DFT results

Formula  Space group  System  measured  Theory  Remark  Volume [Å³/atom]
rhombohedral ZnIr₂Sc₄  R3̄m  -  -  r2SCAN  -  19.1
monoclinic In₅Cu₂Ag  Cm  (001)-plane biaxial strain: -1.6%  -  HSE06  -  20.7
MoBr3  Pm-3m  -  MoBr3 (Pmmn): volume = 28.70 Å³/atom (298 K, diffraction)  LDA  not the ground state  31.0
orthorhombic antiperovskite Ca₃SiO  Pnma  uniaxially strained by -0.75% along [100]  unstrained Ca3SiO (Pnma): volume = 20.98 Å³/atom (diffraction)  r2SCAN  -  20.8